Calculated properties

We ran r2SCAN+D3(BJ) on zirconium monotelluride in P4/nmm, tetragonal and found that its volume is 25 Å³/atom. Experiment gives ZrTe (P-6m2) a volume of 23.68 Å³/atom (diffraction).
We ran DFT-r2SCAN on Zn5Mg2O7 in Immm, orthorhombic and found that its energy of formation is -1.9 eV/atom.
When RuHfSc4 in P4/mmm, tetragonal is calculated with DFT-HSE06, the density of states within about 0.2 eV of the Fermi level is 0.565 states/eV per atom.
When Pt3Sb2 in Ibam, orthorhombic is calculated with DFT-HSE06, the density of states within about 0.2 eV of the Fermi level is 0.250 states/eV per atom.
When a (110)-oriented slab of CuAuPd4 (~12 Å thick, outermost Au replaced by Cd) is calculated with AM05 (remark: doubtful), the work function is 4.8 eV.
When AlPt2Ti2Sb in I-42d, tetragonal is calculated with DFT-r2SCAN, the volume is 19 Å³/atom.
We ran DFT-PBEsol on Zr2YCa3N6(010) in C2/m, monoclinic (15.1 Å thin film) and found that its density of states within about 0.2 eV of the Fermi level is 0.479 states/eV per atom.
When a neutral Ga vacancy (site 2 of 2) in InGa4N5 in Imm2 (30-atom cell, from the pure elements) is calculated with PET-OMat-S+D3(BJ) (machine-learned potential), the defect formation energy is 7.7 eV.
When β-RuP4 in P-1 is calculated with DFT-PBEsol, the median energy of the optical transitions is 3.880 eV.
When Bi4Sc5Se(001) in I4/mmm, tetragonal (14.6 Å thin film) is calculated with DFT-HSE06, the density of states within about 0.2 eV of the Fermi level is 0.203 states/eV per atom.
We ran DFT-PBEsol on GaNi5As in P4/mmm, tetragonal and found that its density of states within about 0.4 eV of the Fermi level is 0.446 states/eV per atom.
When a neutral missing Ir atom (site 3 of 3) in Ir7Mn in I4/mmm, tetragonal (32-atom supercell) is calculated with r2SCAN+rVV10, the density of states within about 0.4 eV of the Fermi level is 0.887 states/eV per atom, the net spin moment of the cell is 0.000 μB and the largest spin moment on one atom is 3.781 μB.
When Ni3CoYb2Si4 in C222, orthorhombic is calculated with DFT-r2SCAN (remark: 4f levels left out), the calculated band gap is 0.0 eV.
We ran MACE-MPA-0 (machine-learned potential) on SnInNi6Sc8 in P2/m, monoclinic and found that its shear modulus (Hill average) is 26.15 GPa, its Young's modulus (Hill average) is 71.37 GPa, its highest zone-centre vibration of the computed cell is 222.2 cm⁻¹, its Poisson's ratio (Hill average) is 0.365, its longitudinal speed of sound in a polycrystal is 4.689 km/s and its transverse speed of sound in a polycrystal is 2.164 km/s.
We ran DFT-PBEsol on GaAgSc(11-20) in P6_3/mmc, hexagonal (6.7 Å thin film) and found that its density of states within about 0.2 eV of the Fermi level is 0.931 states/eV per atom.
We ran DFT-HSE06 on B4PAs2Sb(11-20) in R3m, rhombohedral (5.1 Å thin film) (remark: doubtful) and found that its work function is 5.6 eV.
We ran DFT-r2SCAN on Al2Fe3Ti(110) in P4/mmm, tetragonal (12.2 Å thin film) (remark: doubtful) and found that its work function is 4.6 eV.
When Au replacing Ag in wurtz-stannite GaCd2AgS4 (1 in every 4 substituted) is calculated with r2SCAN+rVV10 (remark: doubtful: it includes the strain energy of another functional's geometry), the substitution energy is 0.7 eV.
We ran DFT-r2SCAN on Ru replacing Ir in NiAs-type IrSb (1 in every 24 substituted) and found that its lattice constant a is 4.023 Å, its lattice constant c is 5.571 Å, its mean distance from the doped site to its 8 nearest neighbours is 2.719 Å and its change in volume per atom is -0.140 %.
We ran DFT-PBEsol on IrZrHf2N(110) in Cmcm, orthorhombic (9.3 Å thin film) and found that its surface energy is 2.3 J/m2.
We ran r2SCAN+rVV10 on ordered ScBiSe2Te0.5S0.5 in C2/m, monoclinic and found that its energy of formation is -1.1 eV/atom.
We ran HSE12 on ordered Sr0.5Ca0.5PdAg in Imm2, orthorhombic and found that its density of states within about 0.4 eV of the Fermi level is 0.252 states/eV per atom and its energy of mixing from CaPdAg and SrPdAg in the Imma structure is 1.794 meV/atom.
When a neutral Ga antisite on the Co site in Ga3Co2RuSc3 in P31m, trigonal (27-atom supercell) is calculated with HISS (remark: doubtful: the run may have ended in a false, metastable or unconverged electronic or spin state), the density of states within about 0.4 eV of the Fermi level is 0.415 states/eV per atom, the spin polarisation near the Fermi level is -7.61 %, the net spin moment of the cell is 5.15 μB and the largest spin moment on one atom is 1.913 μB.
When a neutral Ti antisite on the Mo site (site 3 of 3) in Mo3TiS6Se2 in Pm, monoclinic (24-atom simulation cell, with respect to the elemental phases) is calculated with vdW-DF-C09 (remark: doubtful: it includes the strain energy of another functional's geometry), the defect formation energy is -0.4 eV.
When CoSnO3 in R-3 is calculated with PBEsol+U, the largest spin moment on one atom is 2.742 μB.
We ran DFT-PBEsol on MnMg2Se3(100) in Imm2, orthorhombic (6.3 Å thin film) (remark: not the ground state) and found that its ionization energy is 5.2 eV.
When Al3Ga4Ag(010) in C2/m, monoclinic (5.8 Å thin film) is calculated with DFT-HSE06, the calculated band gap is 0.0 eV.
When a (100)-oriented slab of Au3Mn (~8 Å thick, outermost Au replaced by Cu) is calculated with DFT-HSE06, the net moment is 1.1 μB/atom.
We ran DFT-r2SCAN on a neutral Ni antisite on the Ge site (4-fold site) in NiPt4Ba2Ge3 in P-4m2, tetragonal (30-atom supercell) and found that its density of states within about 0.4 eV of the Fermi level is 0.702 states/eV per atom.
When Ga2Zn3Ge3N8 in P-4, tetragonal is calculated with PET-OMat-S (machine-learned potential), the bulk modulus is 158 GPa.
When Cu6MgSi2 in P4/mmm, tetragonal is calculated with DFT-r2SCAN, the density of states within about 0.4 eV of the Fermi level is 0.274 states/eV per atom.
We ran r2SCAN+D3(BJ)-ATM on Nb replacing Ru in ruthenia in Pa-3, cubic (1 in every 8 substituted) and found that its density of states within about 0.4 eV of the Fermi level is 0.553 states/eV per atom.